Computed values

In the lab, BaMnF4 (Cmc21) shows a = 4.22 Å (on the paper's own axes). At the optB86b-vdW level, BaMnF4 (space group Cmc21, No. 36) shows a cell length a of 4.261 angstrom, a length of lattice vector b of 15.012 angstrom and a lattice constant c of 5.920 angstrom.
In the lab, CeB6 (Pm-3m) shows a = 4.141 Å (cubic hexaboride). According to vdW-DF3-opt2, CeB6 (space group Pm-3m, No. 221) has a cell length a of 4.102 angstrom.
As measured, La3CuO2S3 (Pnma) has a = 14.032, b = 3.934, c = 12.521 Å (diffraction, on the paper's own axes). At the rVV10 level, La3CuO2S3 (space group Pnma, No. 62) shows a cell length a of 14.179 angstrom, a length of lattice vector b of 3.968 angstrom and a lattice constant c of 12.650 angstrom.
As measured, Sc2Co (I4/mcm) has a = 6.377, c = 5.618 Å (X-ray diffraction). At the DFT (r2SCAN) level, Sc2Co (space group I4/mcm, No. 140) shows a cell length a of 6.325 angstrom and a lattice constant c of 5.623 angstrom.
Experiment gives CePt2 (Fd-3m) a = 7.71 Å (Cu2Mg type (C15)). According to r²SCANh, CePt2 (space group Fd-3m, No. 227) has a cell length a of 7.761 angstrom.
Measurements on YIr (Pm-3m) find a = 3.4 Å. According to DFT (r2SCAN), CsCl-type YIr has a cell length a of 3.417 angstrom.
When Pt2Si (I4/mmm) is measured, a = 3.933, c = 5.91 Å. At the DFT-PBE level, Pt2Si (space group I4/mmm) shows a cell length a of 3.973 angstrom and a lattice constant c of 6.006 angstrom.
In experiments on LiCaAlF6 (P-31c), a = 4.996, c = 9.636 Å (LiCaAlF6 type). At the BLYP level, LiCaAlF6 (LiCAF) shows a cell length a of 5.105 angstrom and a lattice constant c of 9.809 angstrom.
As measured, CrCl2 (Pnnm) has a = 5.957, b = 6.621, c = 3.48 Å (diffraction, on the paper's own axes). At the DFT-PBEsol level, CrCl2 (space group Pnnm, No. 58) shows a cell length a of 5.958 angstrom, a length of lattice vector b of 6.497 angstrom and a lattice constant c of 3.354 angstrom.
Experiment gives Cr2GaC (P63/mmc) a = 2.88, c = 12.61 Å (MAX phase). According to LAK, Cr2GaC (space group P63/mmc, No. 194) has a cell length a of 2.997 angstrom and a lattice constant c of 12.769 angstrom.
In the lab, MnGa4 (Im-3m) shows a = 5.596 Å (cubic PtHg4 type, 300 K, powder X-ray diffraction). At the vdW-DF3-opt2 level, MnGa4 (space group Im-3m) shows a cell length a of 5.568 angstrom.
Experiment gives BaZn2As2 (Pnma) a = 10.01, b = 4.246, c = 10.91 Å (diffraction, on the paper's own axes). According to DFT-PBE, alpha-BaZn2As2 (space group Pnma, No. 62) has a cell length a of 10.118 angstrom, a length of lattice vector b of 4.289 angstrom and a lattice constant c of 10.957 angstrom.